compound & space group & case & functional & remark & result & measured \\
\hline
monoclinic GeSi$_3$O$_8$ & C2, monoclinic & +1.6% uniaxial deformation along [010], cell otherwise fixed & r²SCAN & - & average nearest-neighbor distance 1.626 Å; minimum first-shell distance around O 1.611 Å; longest O bond length in the first coordination shell 1.739 Å & - \\
hexagonal indium aluminum oxide InAlO$_3$ & P6$_3$/mmc, hexagonal & -0.5% (0001) biaxial strain & GGA-PBEsol & - & strain perpendicular to the (0001) plane 0.435 % & - \\
GeSiO4 & I-4 & +2.4% biaxial strain in the (110) plane & GGA-PBEsol & - & m$_e$* 0.56 m0 & - \\
orthorhombic potassium lanthanum titanium oxide KLaTi$_2$O$_6$ & Amm2, orthorhombic & +3.6% shear deformation between [001] and [100] & GGA-PBE & - & energy relative to the unstrained structure 4.298 meV/atom; shear stress 3.171 GPa & - \\
cubic lead(II) fluoride & Fm$\bar{3}$m, cubic & - & HSE06+SOC & - & calculated direct band gap 5.505 eV & band gap = 5.84 eV (298 K, reflectance) \\
rhombohedral Pb$_2$SeTe & R$\bar{3}$m, rhombohedral & at 2 GPa & r²SCAN & - & calculated direct band gap 0.605 eV & PbSe0.5Te0.5 (alloy, Fm-3m) at ambient pressure: band gap = 0.3 eV (300 K, optical gap) \\
trigonal copper bismuth sulfide CuBiS$_2$ & P3m1, trigonal & at 6 GPa & GGA-PBEsol & - & lattice constant a 3.667 Å; c-axis length 7.138 Å; density ρ 6.726 g/cm^3; average nearest-neighbor distance 2.320 Å & CuBiS2 (emplectite, Pnma) at ambient pressure: density = 6.38 g/cm³ (298 K) \\
orthorhombic GeSi$_2$O$_6$ & C222, orthorhombic & +0.8% (001) biaxial strain & rigid-ion Morse (force field) & - & volume per atom 15.0 Å^3/atom & - \\
δ-TaN & Fm-3m & - & LAK & - & DOS within ~0.4 eV of E$_F$ 0.379 states/eV per atom & - \\
tetragonal calcium scandium niobium oxide Ca$_2$ScNbO$_6$ & P4/mmm, tetragonal & - & HSE & - & calculated direct band gap 2.771 eV & - \\
orthorhombic magnesium zinc oxide MgZn$_2$O$_3$ & Cmc2$_1$, orthorhombic & -1.5% (001) biaxial strain & LDA & - & hole effective mass m$_h$* harmonically averaged over directions 0.776 m0 & - \\
NbMoN2 & P-3m1 & +3% shear strain between [1-100] and [0001] & LDA (VWN) & - & DOS within ~0.2 eV of E$_F$ 0.387 states/eV per atom & - \\
trigonal Fe-Co-Au compound Fe$_3$CoAu$_2$ & P3m1, trigonal & - & GGA-PBE & doubtful: it includes the strain energy of another functional's geometry & E$_{form}$ 0.24 eV atom⁻¹ & - \\
rhombohedral indium aluminum selenide InAlSe$_3$ & R$\bar{3}$, rhombohedral & - & GGA-PBEsol & - & elastic stiffness constant C$_{44}$ 18.44 GPa; ν$_H$ 0.342; longitudinal sound velocity v$_l$ (polycrystalline) 4.359 km/s; S-wave velocity of the polycrystalline material 2.137 km/s; elastic Debye temperature θ$_D$ 252.0 K & - \\
cubic silver(I) oxide & Pn$\bar{3}$m, cubic & - & LDA & - & elastic stiffness constant C$_{11}$ 104.1 GPa; elastic stiffness constant C$_{12}$ 103.2 GPa; elastic stiffness constant C$_{44}$ -4.16 GPa & - \\
rhombohedral lithium iron nickel oxide Li$_2$FeNi$_3$O$_8$ & R$\bar{3}$m, rhombohedral & +1.5% (0001) biaxial strain & SevenNet-l3i5 (machine-learned potential) & - & energy relative to the unstrained structure 2.613 meV/atom; mean biaxial stress (tension positive) 2.798 GPa & - \\